With HSE06@PBE, we obtain for P substituting for Se (site 1 of 4) in SiSSe in P1 (12.5% P) a calculated maximum bandgap in the neighbourhood of the Fermi energy of 1.596 eV, a calculated HOMO-LUMO energy gap ΔEHL of 1.418 eV, a M_tot per cell of 1 Bohr magnetons and a highest spin moment of any atom of 0.260 Bohr magnetons.
Calculations on Al1 In1 O3(11-20) surface in R3c, no. 161 (10.3 Å film) with PBEsol yield a surface energy γ of 1.4 J/m².
Calculations on the (11-20) surface of Al2CS in R3m (8.6 Å film) with r2SCAN yield a calculated Eg^dir of 1.073 eV.
Calculations on ZrTiO4 (zirconium titanate) in P2/c, no. 13 with PBE yield a cell volume per atom of 13 Å³/atom.
With HSE06@PBE, we obtain for zinc-blende magnesium selenide a calculated Eg^dir of 3.556 eV. As measured, it has a band gap of 4.05 eV (zinc blende, 300 K).
Calculations on the (110) surface of TiAu2 in I4/mmm (7.2 Å film) with PBEsol yield a mean distance to the closest neighbouring atom of 2.756 Å, a film thickness measured between the outermost atomic centers of 4.821 Å and a min. internuclear distance of 2.735 Å.
With r²SCAN+SOC, we obtain for a film with its surfaces parallel to the (11-20) planes of B1 P1 Ta2 (about 8 Å thick (on the ordered crystal's own axes), with Ga for the outermost B) an average DOS within approximately ±0.2 eV of the Fermi level of 0.574 states/eV per atom.
Calculations on CsRbBi2F8 in P2/m with SevenNet-0 (machine-learned potential) yield an incompressibility of 40 GPa.
With HSE06, we obtain for Ge3 Se2 Sn2 Te3(010) surface in Cm, no. 8 (8.3 Å film) an electron affinity (EA) of 3.8 eV.
Calculations on lacunar spinel Mo4GaS8(001) surface in F-43m, no. 216 (9.7 Å film) with LDA (remark: doubtful: it includes the strain energy of another functional's geometry) yield a surface energy γ of 0.7 J/m².
With PBEsol, we obtain for Al4 As3 P1 in P-43m, no. 215 (remark: doubtful: it includes the strain energy of another functional's geometry) an alloy formation enthalpy from the F-43m parent compounds AlAs and AlP of 4.763 meV per atom.
Calculations on the (110) surface of rock-salt ZnO in Fm-3m (7.7 Å film) with PBE yield a surface energy γ of 1.4 J/m².
With PBE+D3(BJ), we obtain for Cl1 In2 N1 in Pmn21, no. 31 a ΔEf of -0.2 eV atom⁻¹.
Calculations on a neutral Nb vacancy defect (Vac_Nb) in C3 Nb1 Ta1 Ti1 in Cm, no. 8 (under +0.75% of biaxial strain in the (10-10) plane, 24-atom cell) with PBE yield an average DOS within approximately ±0.4 eV of the Fermi level of 0.244 states/eV per atom.
With PBEsol, we obtain for a (010) slab of NiSi (nickel monosilicide) in Pmmn, no. 59 (11.4 Å film) a mean distance to the closest neighbouring atom of 2.310 Å, a film thickness measured between the outermost atomic centers of 9.788 Å and a min. internuclear distance of 2.258 Å.
Calculations on a sheet of Ta2SSe3 in Pm (2 layers) with LDA (remark: doubtful) yield a vacuum work function of 5.8 eV.
With LDA, we obtain for Nb2 Se3 Te1 in P3m1, no. 156 (under +1% of biaxial strain in the (0001) plane) (remark: doubtful) an average DOS within approximately ±0.4 eV of the Fermi level of 0.740 states/eV per atom.
With MACE-MPA-0 (machine-learned potential), we obtain for a neutral Ni self-interstitial (Ni_i) in Al9 Ba1 Fe1 Ni1 in P-6m2, no. 187 (24-atom cell, from the pure elements) a defect formation energy of 0.5 eV.
Calculations on Cs4BaBr6 in R-3c with PBE yield a Γ-point frequency of the computational cell's topmost phonon branch of 121.2 cm⁻¹.
With PBEsol, we obtain for a two-dimensional (2D) nanosheet of NbS2 (niobium disulphide) in P63/mmc, no. 194 (1 layer) a calculated band gap of 0.0 eV. Experiment gives bulk NbS2 (2H, P63/mmc) a band gap of 0 eV (a metal, no gap).
Calculations on a neutral W vacancy defect (Vac_W) in a sheet of Se4 Ta1 W1 (36-atom cell) with PBE yield a vacuum work function of 5.3 eV.
Calculations on a two-dimensional (2D) nanosheet of Co1 I1 P1 in Pca21, no. 29 (2 layers) with rev-vdW-DF2 yield a calculated band gap of 0.0 eV.
With PBE, we obtain for Nb1 O4 W1(010) surface in Cmmm, no. 65 (14.1 Å film) a vacuum work function of 5.1 eV.
With r²SCAN+D3(BJ), we obtain for ZrCl3 (zirconium trichloride) in P63/mcm, no. 193 (remark: doubtful) an average DOS within approximately ±0.4 eV of the Fermi level of 0.497 states/eV per atom.
Calculations on the (110) surface of zinc-blende InP in F-43m (10.4 Å film) with HSE06@PBE yield a VBM depth below vacuum of 5.6 eV. Measurements on it find an ionisation energy of 5.85 eV ((110) face, photoemission).
Calculations on a sheet of Sb2STe2 in R3m (1 layer) with r²SCAN+rVV10 (remark: doubtful) yield a VBM depth below vacuum of 5.9 eV.
With r2SCAN, we obtain for a film with its surfaces parallel to the (001) planes of Ba2SnO4 (barium orthostannate) (about 13 Å thick, with Pb for the outermost Ba) an electron affinity (EA) of 2.4 eV.
Calculations on a C substitutional on N (C_N) (site 3 of 3) in Ga1 N6 Sc5 in P-3m1, no. 164 (16.7% C) with LDA yield a length of lattice vector a of 3.127 Å, a lattice parameter c of 15.35 Å, an avg. dopant–NN distance (6 neighbors) of 2.230 Å and a ΔV/V (per-atom volumes) of 1.960 %.
Calculations on the (110) surface of B2 KCl in Pm-3m (16.3 Å film) with MS2 yield an electron affinity (EA) of 0.9 eV. When KCl (Fm-3m) is measured, the electron affinity is 0.413 eV.
Calculations on Al1 Ga3 N4(010) surface in Cm, no. 8 (7.9 Å film) with LDA yield a calculated band gap of 2.1 eV. Experimentally, Al1 Ga3 N4 (alloy, P63mc) has a band gap of 3.95 eV (film, 106 nm, 300 K, spectroscopic ellipsometry).
Calculations on ThOSe (thorium oxyselenide) in P4/nmm, no. 129 with SevenNet-l3i5 (machine-learned potential) yield a ΔEf of -2.9 eV atom⁻¹.
With PBEsol, we obtain for Al substituting for Zn in a sheet of ZnIn2S4 (1 in 4) a length of lattice vector a of 3.848 Å, a vertical distance between the top and bottom atoms of 9.515 Å, an avg. dopant–NN distance (3 neighbors) of 2.259 Å and a per-atom area change ΔA/A0 of -0.542 %.